First-principles data

gahnite (Al2ZnO4), Ga substituting for Zn, 25% Ga doping / r²SCAN / lattice parameter along the a axis: 8.125 Å / mean distance between the dopant and its 4 nearest neighbours: 1.983 Å / relative change in mean atomic volume: 1.649 %
Ni3Fe2Mn in Pmmm / PET-OMat-S (machine-learned potential) / lowest zone-centre optic mode frequency (negative when imaginary): 92.87 cm-1
LuLaO3(11-20) slab in P3m1, film 5.6 angstroms in thickness / PBE+D3 / CBM depth below vacuum: 1.4 eV
TiZrVN3 in P3m1, C substituting for N (next to 3 Ti and 3 V), 1 in every 12 substituted / GGA-PBEsol / energy of substitution: 1.4 eV
AlYO3(11-20) slab in R-3c, film 5.3 angstroms in thickness / GGA-PBEsol / ionization energy: 6.4 eV
zircon-type VLuO4 in I4_1/amd, neutral Lu vacancy, periodic cell with 36 atoms / GGA-PBE / calculated largest eigenvalue gap in the neighborhood of the Fermi level: 2.793 eV / calculated ε(lowest unoccupied) − ε(highest occupied): 0.000 eV; vs lab value: undoped VLuO4 (I41/amd): band gap = 3.76 eV (optical absorption)
In2GaN2As in Imm2, (010) surface, 5.6 Å film / LDA / mean density of states in a window of roughly ±0.2 eV centred on EF: 0.197 states/eV per atom
AlSc3YN5 in R3m, neutral N vacancy (site 3 of 5), 30-atom simulation cell, with respect to the elemental phases / GGA-PBE (remark: doubtful) / formation energy E_f: 2.7 eV